DFT results

Formula; Symmetry; Theory; Result; experiment
MgZn3W4S16; C2, monoclinic; r2SCAN; volume 21.9 A^3/atom; -
Ir4Zn3Sn; I4/mmm, tetragonal; SevenNet-0 (machine-learned potential); lowest Γ-point phonon frequency excluding acoustic modes (imaginary reported as negative) 60.74 cm⁻¹; -
CdGa7; Fm-3m; HSE06; calculated energy band gap 0.00 eV; -
K2NiF4-type Rb2ZnF4; -; evGW0@r2SCAN; calculated minimum vertical band gap 9.810 eV; -
Ge3Sn4; P-3m1, trigonal; LDA (VWN); density of states N(E) averaged over approximately EF ± 0.2 eV 0.519 states/eV per atom; -
Nb3Mo5; P4/mmm, tetragonal; HSE12s; volume 16.1 A^3/atom; -
Si2H4O2SSe; Pc, monoclinic; HSE06; calculated minimum vertical band gap 4.494 eV; -
Co4N; Pm-3m, cubic; PBEsol; "unit-cell edge length a 3.669 angstrom; mass density 8.394 g/cm^3; mean nearest-neighbor separation 1.987 angstrom; min. N–1NN distance 1.835 angstrom; longest center-to-vertex distance in the N coordination polyhedron 1.835 angstrom"; a = 3.738 Å